Simulation summary

Formula & Space group & System & Functional & Remark & Result & experimental value \\
\hline
SbP5 & Cm & - & DFT-PBEsol & - & unit-cell parameter a 12.21 angstrom; unit cell dimension b 3.573 angstrom; c-axis length 5.502 angstrom; density 4.058 g/cm^3; mean nearest-neighbour distance 2.316 angstrom; β angle of the conventional unit cell 109.4 deg & - \\
V3Al & Pm-3n & - & DFT-PBEsol & - & unit-cell parameter a 4.764 angstrom; density 5.524 g/cm^3; mean nearest-neighbour distance 2.452 angstrom; mean separation ⟨d⟩ between aluminum and its 12 closest neighbors 2.663 angstrom & a = 4.83 Å (X-ray powder diffraction) \\
CaCu2Sn2 & C2/m & - & DFT-r2SCAN & - & unit-cell parameter a 10.92 angstrom; unit cell dimension b 4.223 angstrom; c-axis length 4.807 angstrom; density 6.359 g/cm^3; mean nearest-neighbour distance 2.668 angstrom; β angle of the conventional unit cell 107.6 deg & a = 10.943, b = 4.222, c = 4.834 Å (diffraction, on the paper's own axes) \\
CrNi3 & P4/mmm & - & DFT-r2SCAN & - & unit-cell parameter a 2.427 angstrom; c-axis length 7.162 angstrom; density 8.980 g/cm^3; mean nearest-neighbour distance 2.427 angstrom; mean separation ⟨d⟩ between chromium and its 12 closest neighbors 2.462 angstrom & - \\
ruthenia (RuO2) & Pa-3 & - & DFT-r2SCAN & - & unit-cell parameter a 4.844 angstrom; density 7.777 g/cm^3; mean nearest-neighbour distance 1.983 angstrom; mean separation ⟨d⟩ between ruthenium and its 6 closest neighbors 1.983 angstrom & a = 4.859 Å (time-of-flight neutron powder diffraction); RuO2 (tetragonal, P42/mnm): density = 6.97 g/cm³ (298 K) \\
Co6Al5Ge & Cmmm & - & DFT-PBEsol & - & unit-cell parameter a 4.013 angstrom; unit cell dimension b 12.04 angstrom; c-axis length 5.658 angstrom; density 6.817 g/cm^3; mean nearest-neighbour distance 2.438 angstrom; mean separation ⟨d⟩ between cobalt and its 8 closest neighbors 2.455 angstrom & - \\
MgLa2CoCd & P4/mmm & - & DFT-PBEsol & - & unit-cell parameter a 5.101 angstrom; c-axis length 5.060 angstrom; density 5.971 g/cm^3; mean nearest-neighbour distance 2.751 angstrom; mean separation ⟨d⟩ between lanthanum and its 2 closest neighbors 2.551 angstrom & - \\
FeCo3Al2 & P4/mmm & - & DFT-PBEsol & - & unit-cell parameter a 2.824 angstrom; c-axis length 8.438 angstrom; density 7.072 g/cm^3; mean nearest-neighbour distance 2.429 angstrom; mean separation ⟨d⟩ between iron and its 8 closest neighbors 2.409 angstrom & - \\
MnAl2Ge & P63/mmc & - & DFT-PBEsol & - & unit-cell parameter a 4.072 angstrom; c-axis length 7.928 angstrom; density 5.295 g/cm^3; mean nearest-neighbour distance 2.467 angstrom; mean separation ⟨d⟩ between germanium and its 3 closest neighbors 2.351 angstrom & - \\
Rb2MnBr4 & I4/mmm & - & DFT-PBEsol & not the ground state & unit-cell parameter a 5.279 angstrom; c-axis length 16.76 angstrom; density 3.879 g/cm^3; mean nearest-neighbour distance 2.855 angstrom; average Br nearest-neighbor distance 2.638 angstrom & - \\
KHSO3 & P-1 & - & DFT-HSE06 & - & unit-cell parameter a 4.910 angstrom; unit cell dimension b 5.748 angstrom; c-axis length 6.596 angstrom; density 2.338 g/cm^3; mean nearest-neighbour distance 1.533 angstrom; mean separation ⟨d⟩ between potassium and its 8 closest neighbors 2.950 angstrom & - \\
anti-ThCr2Si2-type Gd2BiO2 & - & - & DFT-PBEsol & - & unit-cell parameter a 3.871 angstrom; c-axis length 13.49 angstrom; density 9.127 g/cm^3; mean nearest-neighbour distance 2.502 angstrom; mean separation ⟨d⟩ between bismuth and its 20 closest neighbors 3.744 angstrom & a = 3.918 Å (powder) \\
L12 Pt3Ag & Pm-3m & - & DFT-r2SCAN & - & unit-cell parameter a 3.971 angstrom; density 18.38 g/cm^3; mean nearest-neighbour distance 2.808 angstrom; mean separation ⟨d⟩ between silver and its 12 closest neighbors 2.808 angstrom & a = 3.88 Å (γ, L1_2 (AuCu3 type), composition approximate) \\
ordered Sc0.5Al0.5N & Pmc21 & - & DFT-PBEsol & - & unit-cell parameter a 3.397 angstrom; unit cell dimension b 6.101 angstrom; c-axis length 4.517 angstrom; density 3.546 g/cm^3; mean nearest-neighbour distance 1.937 angstrom; mean separation ⟨d⟩ between aluminum and its 4 closest neighbors 1.940 angstrom & - \\
CaTiSb2 & R-3m & - & DFT-r2SCAN & - & unit-cell parameter a 4.098 angstrom; c-axis length 21.80 angstrom; density 5.210 g/cm^3; mean nearest-neighbour distance 2.909 angstrom; mean separation ⟨d⟩ between titanium and its 6 closest neighbors 2.828 angstrom & - \\
LaAgCdP2 & P3m1 & - & DFT-HSE06 & - & unit-cell parameter a 4.307 angstrom; c-axis length 6.993 angstrom; density 6.224 g/cm^3; mean nearest-neighbour distance 2.703 angstrom; mean separation ⟨d⟩ between lanthanum and its 6 closest neighbors 3.001 angstrom & - \\
Cu2AuGaSe4 & I-42m & - & DFT-r2SCAN & - & unit-cell parameter a 5.669 angstrom; c-axis length 11.06 angstrom; density 6.631 g/cm^3; mean nearest-neighbour distance 2.411 angstrom; mean separation ⟨d⟩ between selenium and its 4 closest neighbors 2.437 angstrom & - \\
GdAl2 & P6/mmm & - & DFT-PBEsol & - & unit-cell parameter a 4.540 angstrom; c-axis length 3.494 angstrom; density 5.623 g/cm^3; mean nearest-neighbour distance 2.797 angstrom; mean separation ⟨d⟩ between aluminum and its 3 closest neighbors 2.621 angstrom & GdAl2 (Fd-3m): density = 5.689 g/cm³ (X-ray density) \\
Os4Al & I4/m & - & DFT-r2SCAN & - & unit-cell parameter a 6.065 angstrom; c-axis length 3.830 angstrom; density 18.57 g/cm^3; mean nearest-neighbour distance 2.674 angstrom; mean separation ⟨d⟩ between aluminum and its 12 closest neighbors 2.718 angstrom & - \\
Mg2YAg & F-43m & - & DFT-r2SCAN & - & unit-cell parameter a 7.087 angstrom; density 4.580 g/cm^3; mean nearest-neighbour distance 3.069 angstrom; mean separation ⟨d⟩ between magnesium and its 8 closest neighbors 3.069 angstrom & - \\
silver thioaluminate (AgAlS2) & P3m1 & - & DFT-HSE06 & - & unit-cell parameter a 3.519 angstrom; c-axis length 6.858 angstrom; density 4.492 g/cm^3; mean nearest-neighbour distance 2.413 angstrom; mean separation ⟨d⟩ between silver and its 4 closest neighbors 2.645 angstrom & a = 3.5, c = 6.84 Å (diffraction); AgAlS2 (chalcopyrite, I-42d): density = 3.94 g/cm³ \\
LaYAg2 & Fm-3m & - & DFT-r2SCAN & - & unit-cell parameter a 7.452 angstrom; density 7.119 g/cm^3; mean nearest-neighbour distance 3.227 angstrom; mean separation ⟨d⟩ between lanthanum and its 8 closest neighbors 3.227 angstrom & - \\
BaSrNi2Sn2 & Cm & 1 + 1 superlattice & DFT-r2SCAN & doubtful & unit-cell parameter a 12.48 angstrom; average Ba nearest-neighbor distance 2.975 angstrom & - \\
CrFeSi2 & Fm-3m & - & DFT-PBEsol & - & unit-cell parameter a 5.587 angstrom; density 6.247 g/cm^3; mean nearest-neighbour distance 2.419 angstrom; mean separation ⟨d⟩ between silicon and its 8 closest neighbors 2.419 angstrom & - \\